{"formula": "Cs4CuO4", "sg": "P-1", "xc": "DFT-r2SCAN", "volume [Å³/atom]": 24.6}
{"formula": "silica", "sg": "#217", "xc": "DFT-HSE06", "calculated least direct gap [eV]": 7.66, "measured": "SiO2 (P42/mnm): optical gap 8.75 eV (single crystal, 290 K, optical absorption threshold)"}
{"formula": "CaIrSb", "sg": "Pnma", "xc": "DFT-r2SCAN", "volume [Å³/atom]": 21.6}
{"formula": "TiCo2Si3", "sg": "P6/mmm", "xc": "DFT-r2SCAN", "volume [Å³/atom]": 12.3}
{"formula": "FeWCl5", "sg": "C2/m", "xc": "r2SCAN+U", "formation energy [eV/atom]": -1.11}
{"formula": "Cr₄ZnSb₄Te", "sg": "#156", "xc": "DFT-r2SCAN", "net magnetic moment [μB/atom]": 0.01}
{"formula": "dinitrogen trioxide", "sg": "#19", "xc": "r2SCAN+D4", "net magnetic moment [μB/atom]": 0.00}
{"formula": "CsVBr₄", "sg": "#127", "xc": "r2SCAN+U+rVV10", "calculated least direct gap [eV]": 1.30}